Simulation summary

Task: estimate the r2SCAN meta-GGA result for TiO2 (Pbca).
Answer: volume 9.4 Å³/atom
As measured, TiO2 (P42/mnm) has a volume of 10.39 Å³/atom (300 K, diffraction).

Task: estimate the r2SCAN meta-GGA result for Mg38HgS39 (P4).
Answer: magnetization M 0.00 μB/atom

Task: estimate the HSE06 hybrid DFT result for SiN (Cmc21).
Answer: calculated E_gap 2.55 eV

Task: estimate the r2SCAN meta-GGA result for ordered MgTe0.2Se0.8 (I4/mmm).
Answer: calculated E_gap 1.97 eV

Task: estimate the r2SCAN meta-GGA result for LiReO3 (P2/c).
Answer: formation energy from the elements -1.89 eV atom⁻¹

Q: What does HSE06 hybrid DFT give for Ca5Sn2As6 (P2/m)?
A: The calculated E_gap is 0.43 eV.

Task: estimate the r2SCAN+rVV10 result for RbHgI3 (P21/c).
Answer: formation energy from the elements -0.90 eV atom⁻¹

Task: estimate the r2SCAN meta-GGA result for CaCuGa (Pnma).
Answer: mean energy for a set of vacant lattice sites 1.25 eV